Within r²SCAN, Ag2CuIn4 in C2/m is found to have a V/N of 21.1 Å³/atom.
Within PET-OMat-S (machine-learned potential), Sc3HfZr2Ru3Ir3 in Imm2 is found to have a V/N of 17.1 Å³/atom.
B19 TiPt was studied in r²SCAN, where its cell length a equals 4.607 Å, its lattice parameter b equals 2.764 Å and its unit-cell edge length c equals 4.853 Å. As measured, TiPt (Pmma) has a = 4.592, b = 2.761, c = 4.838 Å (powder, on the paper's own axes).
Within GGA-PBEsol, Ti₂NbSb(110) in P4/mmm, tetragonal (d_slab = 9.7 Å) is found to have a work function of 4.32 eV.
Within HISS, the (100) surface of Co2Ni3Al2 in C2/m (7.5 Å film) (remark: doubtful: the cells may be in different spin or electronic states, so their differences needn't come from the stated change) is found to have a maximum spin magnetic moment on a single atom of 2.214 μ_B.
LiAg₃Cd₂Ge₂Se₆Te₂ in P1, triclinic was studied in r²SCAN, where its electron effective mass equals 0.09 m_e.
BaAl₄ in I4/mmm, tetragonal was studied in r²SCAN, where its cell length a equals 4.559 Å and its unit-cell edge length c equals 11.33 Å. In the lab, BaAl4 (I4/mmm) shows a = 4.54, c = 11.16 Å (body-centred tetragonal).
Within MGGAC, a (110) slab of RhCu₄Al₅ (approx. thickness: 9 Å, orientation: {310} (parent cubic basis), substitution: Ni for outermost Cu) is found to have a near-Fermi-level density of states (DOS, window half-width ≈ 0.2 eV) of 0.409 states/eV per atom.
The point defect Mo_{Ta} in TiTa₂W₃ in P4/mmm, tetragonal (1/8 substitution) was studied in r2SCAN+SOC, where its substitution energy equals -0.10 eV.
Within MACE-MPA-0 (machine-learned potential), a neutral H interstitial in Mg4AlSn in P4/mmm (24-atom cell, from the pure elements) is found to have a defect formation enthalpy ΔHf of 0.03 eV.
Within HSE, the point defect V_{Ga}× in Zr₄IrGa in I422, tetragonal (24-atom cell, μi = μi(pure element)) (remark: doubtful: it includes the strain energy of another functional's geometry) is found to have a defect formation enthalpy ΔHf of 2.73 eV.
Within rVV10, a 2D sheet of PtS₂Cl₂ in C2/m, monoclinic (4-layer slab) is found to have an ionisation energy of 7.03 eV.
Within HISS, Ti₃C(100) in Immm, orthorhombic (d_slab = 9.1 Å) is found to have a near-Fermi-level density of states (DOS, window half-width ≈ 0.2 eV) of 0.291 states/eV per atom.
SnGeSb3O10 in C2 was studied in SevenNet-l3i5 (machine-learned potential), where its Hill shear modulus equals 30.13 GPa, its VRH Young's modulus equals 82.80 GPa, its highest Γ-point phonon frequency of the simulation cell equals 620.6 1/cm, its polycrystalline Poisson's ratio ν (Hill average) equals 0.374, its longitudinal wave velocity of the polycrystalline aggregate equals 4.975 km s⁻¹ and its S-wave velocity of the polycrystalline material equals 2.232 km s⁻¹.
MgLaCuGa₂(100) in I-4m2, tetragonal (d_slab = 8.5 Å) was studied in WC (remark: doubtful: it includes the strain energy of another functional's geometry), where its surface energy per unit area equals 1.24 J m-2.
NaBa₃SrTa₃O₁₂ in R-3m, rhombohedral was studied in GGA-PBEsol, where its V/N equals 13.8 Å³/atom.
Nb substituting for Cd in chalcopyrite CdGeAs2 in I-42d (1 in 10) was studied in PET-OMat-S (machine-learned potential), where its substitution energy equals 1.37 eV.
Hf substituting for Au in purple plague (AuAl2) in Fm-3m (1 in 16) was studied in GGA-PBEsol (remark: doubtful), where its substitution energy equals 3.10 eV.
Within GGA-PBEsol, the (110) surface of Hf2Pt2GaBi in I-42d (6.7 Å film) is found to have a work function of 4.23 eV.
Zn₃CdGe₄N₈ in P1, triclinic was studied in HSE, where its ZnGeN₂–CdGeN₂ mixing energy (Pna21 endmembers as reference) equals 16.13 meV atom⁻¹.
Ni substituting for Si (next to 3 Hf and 6 Pt) in Hf3Pt4Si4 in C2/m (1 in 12) was studied in r²SCAN, where its near-Fermi-level density of states (DOS, window half-width ≈ 0.4 eV) equals 0.374 states/eV per atom.
Within HISS, K₂CdO₂(010) in Pbcn, orthorhombic (d_slab = 12.3 Å) is found to have an electron affinity (EA) of 1.80 eV.
The point defect V_{Nb}× in Nb₂CP in P6₃/mmc, hexagonal (32-atom supercell) was studied in rSCAN, where its near-Fermi-level density of states (DOS, window half-width ≈ 0.4 eV) equals 0.274 states/eV per atom.
The point defect V_{Al}× (site 2 of 4) in Al₂BP₃ in Cm, monoclinic (72-atom cell, μi = μi(pure element)) was studied in LDA (remark: doubtful: it includes the strain energy of another functional's geometry), where its defect formation enthalpy ΔHf equals 3.95 eV.
The point defect Fᵢ× in GaB₂As₂Sb in Cm, monoclinic (30-atom cell, μi = μi(pure element)) was studied in GGA-PBEsol, where its defect formation enthalpy ΔHf equals -2.32 eV.
Within optB88-vdW, Hf₂V₂SiGe in Cmcm, orthorhombic (remark: doubtful: it includes the strain energy of another functional's geometry) is found to have a formation energy from the elements of -0.61 eV/atom.
Within LDA, the point defect V_{W}× in a sheet of WMoS₂Te₂ (36-atom cell, μi = μi(pure element)) (remark: doubtful: it includes the strain energy of another functional's geometry) is found to have a defect formation enthalpy ΔHf of 4.37 eV.
Within MACE-MPA-0 (machine-learned potential), In substituting for Mg in MgCN2 in P63/mmc (1 in 18) is found to have a substitution energy of 2.36 eV.
KHfO3 in C2/m was studied in r2SCAN+rVV10 (remark: doubtful: it includes the strain energy of another functional's geometry), where its formation energy from the elements equals -2.90 eV/atom.
Within GGA-PBEsol, TiRhCu(110) in I4mm, tetragonal (d_slab = 4.4 Å) is found to have a near-Fermi-level density of states (DOS, window half-width ≈ 0.2 eV) of 0.974 states/eV per atom.
Within HSE, Hg substituting for Al in Ca3Al3Si2NbO14 in P321 (1 in 6) is found to have a cell length a of 8.117 Å, a unit-cell edge length c of 4.986 Å, a mean dopant-site bond length (CN = 4) of 2.146 Å and a volume change per atom of 4.128 %.
Within r2SCAN+SOC, the point defect Pb_{Sb} in Ti₄C₂SbP in P-6m2, hexagonal (1/4 substitution) is found to have a substitution energy of 0.27 eV.